DFT results

According to r2SCAN+U, Reuss's bound at 300 K, orthorhombic chromium vanadate in Cmcm, #63 has a Reuss bulk modulus at 300 K by r2SCAN+U of 101.2 GPa. Experimentally, it has a bulk modulus of 63 GPa (orthorhombic CrVO4-type (phase III), 300 K, high-pressure powder XRD).